According to GGA-PBEsol, PtNiGe2 (No. 31) (+2% strain applied along the [001] axis) has a calculated bandgap of 0.0 eV.
At the HSE06@PBE level, LiAlTe2 (I-42d) shows a calculated bandgap of 3.0 eV.
At the HSE06@PBE level, Sr2NH (strontium nitride hydride) (No. 166) (in the Sr2NF lattice) shows a calculated bandgap of 2.9 eV.
At the PW91 level, Hf4AgZnAl6 (No. 12) (strained +3% in shear between [010] and [100]) shows a calculated bandgap of 0.0 eV.
According to PBE0@PBE, Ba2LaTaO6 (R-3) (at 8 GPa) has a calculated bandgap of 6.1 eV.
According to PBE0@PBE, ZrSiO4 (P-421m) (on the lattice of GeSiO4) has a calculated bandgap of 5.7 eV. Experimentally, unstrained ZrSiO4 (phase not stated) has a band gap of 6.5 eV.
According to HSE06@PBE, In4TeSeS2 (No. 156) has a calculated bandgap of 0.7 eV.
At the GGA-PBE level, TiO2 (titanium dioxide) (No. 155) (in the SnO2 lattice) shows a calculated bandgap of 3.1 eV. When unstrained TiO2 (phase not stated) is measured, the band gap is 3.0 eV (298 K).
According to HSEsol, In3NPAs (No. 156) has a calculated bandgap of 0.0 eV.
According to r²SCAN, RuCoPdSi6 (No. 156) has a calculated bandgap of 0.0 eV.
According to HSE06@PBE, Li2HfF6 (P-31m) has a calculated bandgap of 10.1 eV.
According to GGA-PBEsol, MgZnS2 (No. 8) (+1.2% biaxial strain parallel to (001)) has a calculated bandgap of 2.6 eV.
According to DFT-LDA, SiGe (No. 51) has a calculated bandgap of 0.3 eV. Measurements on Si0.5Ge0.5 (alloy, amorphous) find an optical gap of 1.43 eV (film, hydrogenated a-Si,Ge:H, about 50 at.% Ge, magnetron sputtered, Tauc plot).
According to GGA-PBEsol, HfPtS4 (No. 10) has a calculated bandgap of 0.6 eV.
According to GW (G0W0@PBE), Mg2ZnO3 (No. 164) (-1.2% biaxial strain parallel to (0001)) has a calculated bandgap of 5.7 eV.
According to GW (G0W0@PBE), LaLuO3 (lanthanum lutetium oxide) (No. 156) (remark: doubtful: the result may have an error that comes from the set-up or the analysis) has a calculated bandgap of 4.7 eV. In the lab, LaLuO3 (perovskite, Pnma) shows an optical gap of 5.6 eV.
According to GGA-PBEsol, YScInN3 (P-3m1) (P-3m1 order with 0% unlike pairs) has a calculated bandgap of 0.5 eV.
At the HSE06@PBE level, Li2TaNbO6 (No. 146) (+1.5% (0001) biaxial strain, out-of-plane dimension fixed) shows a calculated bandgap of 6.0 eV.
According to revPBE, Zr3HfO8 (No. 25) has a calculated bandgap of 4.1 eV.
At the HSE06@PBE level, GeSi7C8 (No. 156) shows a calculated bandgap of 2.8 eV.
At the HSE03 level, PbHfCl6 (No. 51) shows a calculated bandgap of 0.0 eV.
According to WC, SnGe3O8 (No. 5) (in the SnSi3O8 lattice) has a calculated bandgap of 2.8 eV.
According to HSE06@PBE, WSSe (No. 164) (-2.4% biaxial strain parallel to (0001)) has a calculated bandgap of 1.2 eV. In experiments on WSSe (P3m1), the optical gap is 1.89 eV (film, 1 layer, 4 K, reflectance contrast and photoluminescence).
According to GGA-PBEsol, Ti3Cu2Al2 (No. 107) has a calculated bandgap of 0.0 eV.
At the GW (G0W0@PBE) level, LiAsF6 (R-3) shows a calculated bandgap of 10.7 eV.
At the GW (G0W0@PBE) level, hexagonal diamond silicon shows a calculated bandgap of 1.0 eV. In experiments on it, the optical gap is 1.2 eV (4H, single crystal).
At the r²SCAN level, NdMn2Si2 (No. 139) (+2% strain along the [001] axis, no transverse cell relaxation) shows a calculated bandgap of 0.0 eV.
According to HSE, Al2PAs (No. 8) has a calculated bandgap of 2.2 eV.
At the HSE level, La2TiCoS6 (No. 225) shows a calculated bandgap of 0.0 eV.
According to HSE, Ba2SnTiO6 (No. 225) has a calculated bandgap of 4.4 eV.
At the HSE06@PBE level, HfSnS2Se2 (No. 156) (-3% biaxial strain parallel to (0001)) shows a calculated bandgap of 0.9 eV.
According to DFT-LDA, LuPb2TaO6 (R3) has a calculated bandgap of 1.7 eV.